Computed values

Task: estimate the GGA-PBEsol result for cubic MgMnO₈Ti₄ in #216.
Answer: cell volume per atom 11 A^3/atom

Task: estimate the GGA-PBEsol result for rock salt zirconium carbide in #225.
Answer: N(E) within ~0.2 eV of EF 0.153 states/eV per atom, mean Fermi speed 5.600 10⁵ m/s, polycrystalline shear modulus in the Voigt-Reuss-Hill approximation 171.0 GPa, E_Hill 413.5 GPa, elastic constant C11 498.9 GPa and elastic constant C12 105.7 GPa
When ZrC (Fm-3m) is measured, the shear modulus is 164.5 GPa, the Young's modulus is 400 GPa (B1), the C11 is 472 GPa (cubic, single crystal, 298 K) and the C12 is 100 GPa (roughly, at room temperature, from phonon dispersion curves).

Task: estimate the GGA-PBEsol result for trigonal AlCu₂GaO₄ in #164 (biaxially strained by -3% in the (0001) plane) (remark: doubtful).
Answer: orientationally averaged effective hole mass (harmonic average) 4.074 m_e

Q: What does rev-vdW-DF2 give for NiMn in Amm2 (at 10 GPa)?
A: The N(E) within ~0.4 eV of EF is 1.308 states/eV per atom and the largest on-site spin moment is 1.740 μB.

Q: What does PW91 give for tetragonal EuGe₂Pd₂ in #129 (biaxially strained by +1.5% in the (110) plane)?
A: The largest on-site spin moment is 6.673 μB.

Task: estimate the PBE+D3(BJ) result for trigonal NbSSe₇W₃ in #156 (under uniaxial strain of +1% in the [11̄00] direction).
Answer: N(E) within ~0.4 eV of EF 0.215 states/eV per atom, strain-induced change in total energy 1.005 meV atom⁻¹ and uniaxial normal stress (compression negative) 1.731 GPa

Q: What does GGA-PBE give for orthorhombic Mo₂Ta in #69?
A: The crystallographic density Dx is 12.49 g/cm3, the average nearest-neighbor distance is 2.729 Å, the unit cell dimension a is 3.204 Å, the lattice constant b is 4.593 Å, the c-axis lattice parameter is 13.47 Å and the avg. NN distance at the Ta site (8 neighbors) is 2.794 Å.

Q: What does GW (G0W0@PBE) give for cubic barium titanate?
A: The computed energy gap is 3.1 eV.
In the lab, it shows a band gap of 3.41 eV (thermal gap from high-temperature equilibrium conductivity (above 600 C), conductivity minimum vs PO2).

Q: What does GGA-PBEsol give for β-MgPd3 in Pm-3m?
A: The N(E) within ~0.2 eV of EF is 0.926 states/eV per atom and the mean Fermi speed is 3.351 10⁵ m/s.

Q: What does DFT-LDA give for monoclinic GeO₈TiZr₂ in #8 (at p = 20 GPa)?
A: The computed energy gap is 3.4 eV.

Q: What does DFT-LDA give for orthorhombic BCoMn in #62 (in the MnCoP lattice)?
A: The N(E) within ~0.4 eV of EF is 0.809 states/eV per atom, the DOS spin polarization near EF is -13.55 % and the largest on-site spin moment is 3.361 μB.

Task: estimate the GGA-PBE result for Ca2CdGe in Fmmm.
Answer: cell volume per atom 26 A^3/atom

Task: estimate the GGA-PBE result for cobalt triphosphide skutterudite (biaxially strained by +0.75% in the (111) plane) (remark: doubtful).
Answer: N(E) within ~0.4 eV of EF 0.051 states/eV per atom

Q: What does r²SCAN give for monoclinic GeHfO₈Ti₂ in #3 (biaxially strained by +2.4% in the (001) plane)?
A: The largest Ge–ligand distance in the first coordination shell is 1.954 Å and the out-of-plane strain normal to (001) is -2.719 %.

Q: What does GGA-PBE give for AgCuAl2 in P-6m2 (-1.5% biaxial strain in the (0001) plane, other dimensions held) (remark: doubtful)?
A: The strain-induced change in total energy is 5.296 meV atom⁻¹.

Task: estimate the GGA-PBE result for TiBrCl in P4/nmm.
Answer: heat of formation -1.0 eV atom⁻¹